DFT results

Q: What does PBEsol give for MnNi (space group No. 123)?
A: The a-axis lattice constant is 2.495 Å and the lattice parameter c is 3.550 Å.
Experimentally, it has a = 2.6, c = 3.55 Å (L1_0, small primitive tetragonal cell).

Task: estimate the r2SCAN result for vacancy-ordered double perovskite cesium hexabromotellurate(IV) (space group No. 225).
Answer: a-axis lattice constant 11.078 Å
In the lab, it shows a = 10.888 Å (diffraction).

Q: What does revPBE+D3 give for Ca₃O₉Si₂Zr (space group No. 14)?
A: The enthalpy of formation is -3.13 eV/atom.

Task: estimate the r2SCAN result for NdAlO₃ (neodymium aluminum oxide) (space group No. 167) (on the r2SCAN+D4 structure) (remark: of the electrons alone, at long wavelengths).
Answer: refractive index 2.06 and Δn 0.0276